Compound & Symmetry & measured & Functional & Shear modulus [GPa] & Elastic modulus (E) [GPa] & Poisson's ratio ν & Density ρ [g/cm3] & Bulk modulus (K) [GPa] & Universal anisotropic index \\
\hline
SrAgScTe3 & P21/m & - & r2SCAN+rVV10 & 19.0 & 49.3 & 0.30 & 5.89 & 39.7 & 2.4 \\
TiCuGeAs & P4/nmm & - & DFT (r2SCAN) & 70.6 & 178 & 0.26 & 7.09 & 122 & 0.19 \\
TaNbB4 & Immm & - & DFT (r2SCAN) & 213 & 520 & 0.22 & 9.57 & 306 & 0.24 \\
Y3Ir2Si4 & C2/m & - & DFT (r2SCAN) & 70.5 & 178 & 0.26 & 7.53 & 123 & 0.70 \\
C22H14N4O4 & P-1 & - & r2SCAN+rVV10 & 7.1 & 18.5 & 0.30 & 1.49 & 11.6 & 16 \\
Sr2Zn3Al5 & P-4m2 & - & DFT (r2SCAN) & 36.3 & 90.3 & 0.24 & 4.00 & 58.9 & 0.41 \\
NdCrOSe2 & C2/m & - & DFT (r2SCAN) & 55.2 & 140 & 0.27 & 6.62 & 100 & 0.14 \\
Cs3MnBr5 & I4/mcm & density 3.95 g/cm³ (Cs3CoCl5 type, X-ray density, X-ray powder diffraction) & r2SCAN+U+rVV10 & 8.1 & 20.3 & 0.26 & 4.10 & 13.9 & 0.74 \\
Pt6ZnSb & P4/mmm & - & DFT (r2SCAN) & 66.2 & 181 & 0.37 & 18 & 223 & 0.09 \\
Mg2FeSbO6 & R3 & - & r2SCAN+U & 96.7 & 246 & 0.27 & 5.06 & 179 & 0.05 \\
La8PtP3Te4 & R-3m & - & r2SCAN+rVV10 & 35.3 & 89.9 & 0.27 & 6.46 & 65.7 & 1.1 \\
SrLa2PtO5 & P4/mbm & - & DFT (r2SCAN) & 30.8 & 85.1 & 0.38 & 7.71 & 119 & 3.2 \\
FeNi6As & P4/mmm & - & DFT (r2SCAN) & 81.1 & 214 & 0.32 & 9.05 & 196 & 0.24 \\
BiFeVO5 & P-1 & - & r2SCAN+U & 32.0 & 81.0 & 0.27 & 5.94 & 54.9 & 1.9 \\
YRuPtSi2 & I-4m2 & - & DFT (r2SCAN) & 102 & 256 & 0.25 & 8.87 & 171 & 0.18 \\
NbMn & Pm-3m & - & DFT (r2SCAN) & 106 & 277 & 0.30 & 8.64 & 232 & 0.74 \\
ZrCo2Ga3 & P6/mmm & - & DFT (r2SCAN) & 90.4 & 226 & 0.25 & 8.10 & 150 & 0.16 \\
Li6NBr3 & P21/c & - & DFT (r2SCAN) & 12.7 & 32.7 & 0.29 & 2.77 & 25.2 & 1.6 \\
LaO(O2) & Cmcm & - & DFT (r2SCAN) & 37.8 & 101 & 0.33 & 5.76 & 92.9 & 2.7 \\
BaMgAsH & P3m1 & - & DFT (r2SCAN) & 28.7 & 69.9 & 0.22 & 4.38 & 37.4 & 0.99 \\
CaPdPtAl2 & P4/nmm & - & DFT (r2SCAN) & 21.3 & 59.9 & 0.41 & 7.01 & 104 & 1.2 \\
rock-salt ZrN & Fm-3m & shear modulus 159 GPa (NaCl type), Young's modulus 510 GPa (fcc), Poisson's ratio 0.22 (sound velocity), density 7.3 g/cm³ (cubic, 293 K), bulk modulus 248 GPa & DFT (r2SCAN) & 157 & 392 & 0.25 & 7.25 & 264 & 0.38 \\
Ta2VMo6 & C2/m & - & DFT (r2SCAN) & 102 & 269 & 0.32 & 11.5 & 250 & 0.35 \\
ordered Ba0.25Sr0.75SnO3 & Pm & - & DFT (r2SCAN) & 80.9 & 208 & 0.28 & 6.57 & 160 & 0.13 \\
Gd3CoNi & C2/m & - & DFT (r2SCAN) & 21.3 & 55.9 & 0.31 & 8.41 & 49.1 & 0.53 \\
YScIn & P63/mmc & - & DFT (r2SCAN) & 39.3 & 97.4 & 0.24 & 5.34 & 61.7 & 0.19 \\
C13H20Br2O5 & P1 & - & r2SCAN+rVV10 & 3.8 & 10.4 & 0.35 & 1.83 & 11.2 & 2.7 \\
LaMgSi & P4/nmm & - & DFT (r2SCAN) & 44.2 & 107 & 0.21 & 4.34 & 62.1 & 0.12 \\
Y5In3Al & P63/mcm & - & DFT (r2SCAN) & 35.2 & 88.1 & 0.25 & 5.54 & 58.2 & 0.08 \\
Sc4RuIr & P4/mmm & - & DFT (r2SCAN) & 37.6 & 97.3 & 0.29 & 6.46 & 76.5 & 0.24 \\
Zr2Fe2In & Cmmm & - & DFT (r2SCAN) & 48.0 & 125 & 0.31 & 7.44 & 107 & 2.1 \\
YAu2Sb & I4/mmm & - & DFT (r2SCAN) & 22.0 & 61.2 & 0.39 & 11.5 & 94.9 & 0.30 \\